First-principles data

Formula	Symmetry	Case	Method	Remark	Volume [Å³ per atom]	expt.
NaCl-type IRb	-	-	PBE0	-	51.6	volume = 49.21 Å³/atom (diffraction)
rock-salt CsH	Fm-3m	on the r2SCAN+rVV10 structure	AFQMC	in a supercell of 8 atoms, carried to the infinite crystal by the RPA	31.4	volume = 32.40 Å³/atom (diffraction)
L12 ErPt₃	-	-	BEEF-vdW	-	17.6	volume = 16.63 Å³/atom (diffraction)
hexagonal B₂Nb	-	-	vdW-DF3-opt2	-	9.2	-
PbCl2-type ThS2	Pnma	-	B3LYP	-	23.6	volume = 22.25 Å³/atom (diffraction)
rhombohedral Bi₂Se₃	R3̄m	-	r2SCAN+rVV10	-	29.1	volume = 28.38 Å³/atom (diffraction)
wurtzite ZnS	P63mc	-	revPBE+D3	-	19.2	volume = 19.81 Å³/atom (diffraction)
MAX-phase AlCCr₂	-	-	PBEsol, at 300 K with vibrations, on the crystal relaxed again in that	-	10.9	-